SnTi₂CaO₆ (Fm-3m, #225) | DFT-PBEsol | average volume per atom 11.6 Å³ per atom
Co3Bi2S2 (C2/m) | SevenNet-0 (machine-learned potential) | average volume per atom 19.9 Å³ per atom
TiZrN2 (P-6m2), +2% biaxial strain in the (10-10) plane | DFT (LDA) | average volume per atom 10.7 Å³ per atom
LiTaO₃ (lithium tantalate) (R-3c, #167), pressurized to 4 GPa | DFT-PBE | average volume per atom 10.6 Å³ per atom; vs experimental value: LiTaO3 (R3c) at ambient pressure: volume 10.57 Å³/atom (293 K, diffraction)
AgP₂ (silver diphosphide) (P2₁/c, #14), under biaxial strain of -2% in the (001) plane | PET-MAD-S 1.6 (machine-learned potential) | average volume per atom 18.7 Å³ per atom; vs experimental value: unstrained AgP2 (P21/c): volume 18.76 Å³/atom (diffraction)
LaFeSi (P4/nmm), at 10 GPa | PET-MAD-S 1.6 (machine-learned potential) | average volume per atom 17.0 Å³ per atom
matlockite PbFCl, under biaxial strain of -3% in the (100) plane | PET-OMAD-S (machine-learned potential) | average volume per atom 19.3 Å³ per atom; vs experimental value: unstrained PbFCl (P4/nmm): volume 20.32 Å³/atom (diffraction)
Y5Cr2B7 (Cmmm) | DFT-PBE | average volume per atom 15.8 Å³ per atom
MgSnGe2O4 (I4mm), at 2 GPa | rev-vdW-DF2 | average volume per atom 14.9 Å³ per atom
L12 trinickel silicide, under biaxial strain of +2.4% in the (111) plane | PET-OMat-S (machine-learned potential) | average volume per atom 11.1 Å³ per atom
Bi₂O₂Se (bismuth oxyselenide) (I4/mmm, #139) | PW91 | average volume per atom 19.0 Å³ per atom; vs experimental value: volume 18.49 Å³/atom (diffraction)
MgSiN2 (P3m1) | PET-OMat-S (machine-learned potential) | average volume per atom 11.1 Å³ per atom
ZnSn₂MgO₄ (Pmmm, #47) | MACE-MPA-0 (machine-learned potential) | average volume per atom 13.7 Å³ per atom
Co₂Th (Fd-3m, #227) | SevenNet-0 (machine-learned potential) | average volume per atom 16.1 Å³ per atom
RbLiTa2O6 (Fm-3m) | MACE-MPA-0+D3(BJ) (machine-learned potential) | average volume per atom 12.8 Å³ per atom
ZrWS₃Se (P3m1, #156), under biaxial strain of +1.2% in the (0001) plane | PBE+D3(BJ) | average volume per atom 20.4 Å³ per atom
FeRuBi₂O₆ (R3, #146), under biaxial strain of -1.6% in the (0001) plane | MACE-MPA-0 (machine-learned potential) | average volume per atom 12.8 Å³ per atom
β-cobalt aluminide, pressurized to 12 GPa | DFT-PBE | average volume per atom 11.0 Å³ per atom
ordered In₀.₅Sc₀.₅N (P-4m2, #115) | LAK | average volume per atom 15.5 Å³ per atom
NiPt₂Co (Cmmm, #65), under biaxial strain of +2% in the (010) plane | DFT-PBEsol | average volume per atom 13.1 Å³ per atom
AgCuGa2Se4 (I-4), at 1.5 GPa | PET-OMAD-S (machine-learned potential) | average volume per atom 22.3 Å³ per atom
cubic lithium bismuthide (Fm-3m, #225) | SevenNet-0 (machine-learned potential) | average volume per atom 18.8 Å³ per atom
Li₃Ge (Fm-3m, #225) | DFT-PBEsol (remark: doubtful) | average volume per atom 14.9 Å³ per atom
FeLa₂BaO₆ (R-3, #148) | DFT-PBEsol | average volume per atom 14.8 Å³ per atom